Computed values

formula & symmetry & case & measured & theory & remark & result \\
\hline
Mg3 O5 Zn2 & C2/m, No. 12 & - & - & PBE+D4 & - & atomic volume 9.8 A^3/atom \\
C7 Ge5 & P3m1, No. 156 & under 1 GPa pressure & - & GFN1-xTB (tight binding) & - & atomic volume 11.5 A^3/atom \\
Cu & Fm-3m & - & density 8.93 g/cm³ (cubic, 298 K), a = 3.61 Å (cubic) & PBE & - & D$_{calc}$ 8.838 g/cm³; mean nearest-neighbour (NN) spacing 2.565 Å; a 3.628 Å; average Cu-site bond length (12 nearest neighbors) 2.565 Å \\
Pt2Zn3 & P63/mmc & - & - & PBEsol & - & lowest optical phonon frequency at Γ (imaginary shown as negative) 44.97 cm-1 \\
Mo1 N4 Ti1 Zr2 & I$\bar{4}$m2, No. 119 & (001) biaxial strain, ε = -2% & - & r²SCAN & - & relative change in the (001) interplanar spacing 0.884 % \\
Ba1 O6 Sn1 Sr1 Zr1 & F$\bar{4}$3m, No. 216 & (001) biaxial strain, ε = -1% & - & LDA & - & atomic volume 13.4 A^3/atom \\
Br6 Cd1 Ge2 & P$\bar{3}$m1, No. 164 & - & - & rVV10 & without LO-TO splitting & maximum zone-center phonon frequency (no LO-TO splitting) 204 cm-1 \\
Ga1 In1 N2 & P3m1, No. 156 & (11$\bar{2}$0) biaxial strain, ε = -3% & - & PET-OMAD-S (machine-learned potential) & - & energy difference ΔE with respect to the unstrained lattice 20.42 meV atom⁻¹; average of the two in-plane principal stresses (tension taken as positive) -8.016 GPa \\
C4 Nb3 Ta1 & Cmmm, No. 65 & (001) biaxial strain, ε = -1% & - & PBE & - & longest center-to-vertex distance in the C coordination polyhedron 2.245 Å; relative change in the (001) interplanar spacing 0.590 % \\
C1 N1 Nb2 & P4/nmm, No. 129 & uniaxial [001] strain of +4.5%, laterally clamped & - & PBE & - & mean nearest-neighbour (NN) spacing 2.220 Å; distance from nitrogen to the closest atom in its first coordination shell 2.226 Å; longest center-to-vertex distance in the N coordination polyhedron 2.485 Å \\
β-InSe & P63/mmc & at 1 GPa & InSe (P63/mmc): band gap 1.34 eV (as the energy of the lowest free exciton, at 17 K, by optical absorption, on a single crystal) & HSE06 & - & theoretical minimum vertical band gap 1.088 eV \\
Fe1 Se1 Te1 & Pmn2$_{1}$, No. 31 & - & - & PBEsol & - & ΔE$_{f}$ -0.34 eV atom⁻¹ \\
C3 Ta2 Ti1 & I4/mmm, No. 139 & - & - & WC & - & electronic DOS in a window of about ±0.2 eV centered on the Fermi energy 0.315 states/eV per atom \\
Cd4 Hg1 Se5 & P3m1, No. 156 & +2.4% biaxial strain in (0001), no Poisson relaxation & - & r²SCAN & - & energy difference ΔE with respect to the unstrained lattice 10.65 meV atom⁻¹; average of the two in-plane principal stresses (tension taken as positive) 2.525 GPa \\
Al1 Ge1 Hf3 Zr3 & R$\bar{3}$, No. 148 & - & - & LDA & - & electronic DOS in a window of about ±0.4 eV centered on the Fermi energy 1.123 states/eV per atom \\
Br3 Cs2 F3 In2 & R3m, No. 160 & (0001) biaxial strain, ε = +3.6% & - & PBEsol & - & hole eff. mass (directional harmonic avg.) 1.305 m_e \\
antiperovskite Ti$_{3}$InN & - & - & - & HSE06 & - & theoretical electronic band gap 0.00 eV \\
Al12 Nb1 Ta2 W1 & Pmmm, No. 47 & under 20 GPa pressure & - & PBEsol & doubtful & electronic DOS in a window of about ±0.4 eV centered on the Fermi energy 0.203 states/eV per atom \\
Ca2ZrSnO6 & P4/mmm & - & - & rigid-ion Morse (force field) & without LO-TO splitting & maximum zone-center phonon frequency (no LO-TO splitting) 985 cm-1 \\
L12 Cu$_{3}$Al & Pm$\bar{3}$m, No. 221 & - & - & SevenNet-0 (machine-learned potential) & - & atomic volume 12.5 A^3/atom \\
Ba1 Cl1 F1 & P4/nmm, No. 129 & (001) biaxial strain, ε = +2.25% & unstrained Ba1 Cl1 F1 (tetragonal, P4/nmm): density 4.51 g/cm³ (291 K); unstrained Ba1 Cl1 F1 (PbFCl type, P4/nmm): a = 4.394 Å & PBEsol & - & a 4.438 Å; cell parameter along the c axis 6.977 Å; D$_{calc}$ 4.634 g/cm³; mean nearest-neighbour (NN) spacing 2.799 Å; distance from barium to the closest atom in its first coordination shell 2.632 Å; longest center-to-vertex distance in the Ba coordination polyhedron 2.632 Å \\
hcp Al & P6$_{3}$/mmc, No. 194 & (0001) biaxial strain, ε = +0.5% & unstrained Al (Fm-3m): volume 16.60 Å³/atom (diffraction) & PBE & - & atomic volume 16.7 A^3/atom \\
Heusler Ni2MnSb & Fm-3m & - & - & PBE & - & ΔE$_{f}$ -0.10 eV atom⁻¹ \\
Hf3Nb5N8 & Fmm2 & +1.5% biaxial strain in the (001) plane & - & PBEsol & - & energy difference ΔE with respect to the unstrained lattice 9.253 meV atom⁻¹; average of the two in-plane principal stresses (tension taken as positive) 9.310 GPa \\
Au1 I1 & P4$_{2}$/ncm, No. 138 & - & - & PBE+D3(BJ) & - & lowest optical phonon frequency at Γ (imaginary shown as negative) 18.63 cm-1; ⟨ε$_{∞}$⟩ 7.611; directionally averaged long-wavelength refractive index 2.759 \\
Be2 Co1 Cr1 & Fm$\bar{3}$m, No. 225 & - & - & PBEsol & - & ΔE$_{f}$ -0.05 eV atom⁻¹ \\
Pt1 S2 & - & 2D sheet, +1% in-plane biaxial strain & - & GFN1-xTB (tight binding) & - & m$_{e}$* 0.72 m_e \\
Cd1 F8 Zn3 & Pm$\bar{3}$m, No. 221 & - & - & PBE & doubtful: the cell is unstable against strain in DFT & elastic constant C$_{11}$ 217.8 GPa; elastic constant C$_{12}$ 55.28 GPa; elastic constant C$_{44}$ -40.13 GPa \\
Cu1 O2 Pb1 & P4/mmm, No. 123 & - & - & MACE-MPA-0 (machine-learned potential) & without LO-TO splitting & maximum zone-center phonon frequency (no LO-TO splitting) 453 cm-1 \\
N1 V1 & P$\bar{6}$2m, No. 189 & - & - & PBEsol & - & electronic DOS in a window of about ±0.2 eV centered on the Fermi energy 0.282 states/eV per atom \\
Al3 B1 N4 & Cm, No. 8 & - & - & SCAN & - & atomic volume 9.2 A^3/atom \\
Ba1 Fe2 Hf1 Si2 & P4mm, No. 99 & - & - & LDA & - & ΔE$_{f}$ -0.49 eV atom⁻¹ \\